Simulation summary

GaB3N4 [Imm2], under 4 GPa; GFN1-xTB (tight binding); volume: 10 Å³ per atom
francium rubidium potassium chloride FrRbK2Cl4 [P2/m]; PET-MAD-S 1.6 (machine-learned potential); volume: 36 Å³ per atom
NiPt5 intermetallic [P4/mmm]; DFT-PBEsol; volume: 14 Å³ per atom
Ru2Co2Cu intermetallic [I4mm]; DFT-r2SCAN (remark: doubtful); volume: 12 Å³ per atom
Ca2LaPt2PdGa3 [Amm2], at 9 GPa; SG4; volume: 18 Å³ per atom
CuCo7 intermetallic [P-6m2]; DFT-PBEsol; volume: 10 Å³ per atom
rubidium niobium bromide RbNbBr3 [P6_3/mmc]; DFT-r2SCAN; volume: 30 Å³ per atom
cobalt niobium silicide Co6NbSi4 [P-6m2]; DFT-PBEsol; volume: 11 Å³ per atom
Mn2Rh3Ge [P-3m1], at 6 GPa; DFT (LDA); volume: 13 Å³ per atom
magnesium cadmium mercury telluride MgCdHg2Te4 [I-42m]; optB88-vdW; volume: 36 Å³ per atom
CaAu2SiS4 [I222]; DFT-HSE06; volume: 25 Å³ per atom
SrLa2Cu3Ag3 [P-62m], +0.8% uniaxial strain along [11-20]; DFT-r2SCAN; volume: 23 Å³ per atom
Pb2SeS3 [Pma2]; PET-MAD-S 1.6 (machine-learned potential); volume: 25 Å³ per atom
PtGe [P63/mmc]; TM (remark: doubtful: the cell isn't fully relaxed); volume: 17 Å³ per atom [observed: PtGe (Pnma): volume = 16.14 Å³/atom (diffraction)]
RePt3 intermetallic [P6_3/mmc]; DFT-HSE06; volume: 15 Å³ per atom
NbAgSi2 [P4/nmm]; DFT-PBEsol; volume: 15 Å³ per atom
iron chromium sulfide FeCr2S4 [Fd-3m]; PET-OMat-S (machine-learned potential); volume: 18 Å³ per atom [observed: volume = 17.85 Å³/atom (diffraction)]
Zn3Hg3S4Se2 [P3m1], [11-20] axis strained uniaxially by -1.5%; DFT-PBEsol; volume: 23 Å³ per atom
Sn4Pb2STe5 [P3m1]; MACE-MPA-0 (machine-learned potential); volume: 32 Å³ per atom
TiCu2 intermetallic [Cmcm]; SevenNet-0 (machine-learned potential); volume: 13 Å³ per atom
titanium manganese telluride TiMnTe4 [C2/m], under 6 GPa; rev-vdW-DF2; volume: 23 Å³ per atom
lead cadmium selenide Pb3CdSe4 [I4/mmm], under 8 GPa; GFN1-xTB (tight binding); volume: 24 Å³ per atom
C5H7N3O3 [P2_1/c], under 6 GPa; rVV10; volume: 7 Å³ per atom [observed: C5H7N3O3 (P21/c) at ambient pressure: volume = 9.42 Å³/atom (90 K, diffraction)]
C4H12Ag2N4O8Pt [P2_1/c]; HSE06+D3; volume: 11 Å³ per atom [observed: volume = 10.39 Å³/atom (120 K, diffraction)]